Simulation summary

Within PET-OMat-S (machine-learned potential), ordered PbTe₀.₇₅S₀.₂₅ [Pm3̄m] is found to have a bulk modulus of 43 GPa.

Within PBE, Zn4Se3O [Amm2] is found to have an energy of mixing from ZnO and ZnSe in the P42/mnm structure of 113.9 meV/atom.

Within LDA, a sheet of 1T-TaS2 [P-3m1] (5 layers) is found to have a work function of 5.39 eV. Measurements on TaS2 (P-3m1) find a work function of 5.2 eV.

Within PBE, the (101) facet of bct carbon [I4/mmm] (8.6 Å thick hydrogen-passivated film) (remark: doubtful: it includes the strain energy of another functional's geometry) is found to have a surface energy relative to the bulk and H2 molecules of -0.668 J/m².

Sulfur incorporated on the chlorine sublattice (S_{Cl}) in a sheet of scandium chloride (substitution level 1/24) was studied in PBE, where its net spin moment of the cell equals 1 μB and its largest spin moment on one atom equals 0.601 μB.

The (110) facet of α-zinc chloride (6.2 Å thick film) was studied in PBE, where its surface energy equals 0.21 J/m2.

The (112̄0) facet of ordered AlAs₀.₅Sb₀.₅ [R3m] (8.4 Å thick film) was studied in PBEsol, where its electron affinity equals 4.29 eV.

Within HSE03, ordered Cd₀.₅Zn₀.₅O [Pmn2₁] is found to have a calculated smallest direct gap of 1.407 eV.

Within HSEsol, the (110) surface of In3PAs2 [C2221] (11.4 Å film) is found to have a calculated band gap of 1.50 eV. When bulk In3PAs2 (alloy, F-43m) is measured, the band gap is 0.7 eV (0 K, transmission edge and photoluminescence).

t-zirconia was studied in PBE0@PBE, where its calculated band gap equals 6.81 eV. As measured, it has a band gap of 5.8 eV (tetragonal).

Within r2SCAN, tungsten digermanide [I4/mmm] is found to have a volume of 15.1 Å³/atom.

The (010) facet of ordered Li₂Si₀.₅Ge₀.₅O₃ [Cm] (4.7 Å thick film) was studied in HSE06@PBE, where its calculated band gap equals 5.76 eV.

Within PBEsol, the (112̄0) facet of ordered Hg₀.₅Zn₀.₅S₀.₅Se₀.₅ [P3m1] (6.1 Å thick film) is found to have an ionization potential of 5.82 eV.

A nanosheet of Hf₂ZrS₂Se₄ [Cm] (number of layers: 1) was studied in PBE+D3(BJ), where its mean distance to the nearest neighbour equals 2.599 Å, its height between the outermost atoms equals 3.227 Å, its lattice constant a equals 3.702 Å and its lattice constant b equals 19.20 Å.

A thin (112̄0)-oriented layer of calcium disilicide (approximately 12 Å thick, with La on the outermost Ca sites) was studied in PBE, where its work function equals 3.70 eV.

Within PBE, LaFe₂Si₂ [I4/mmm] is found to have a volume of 16.4 Å³/atom.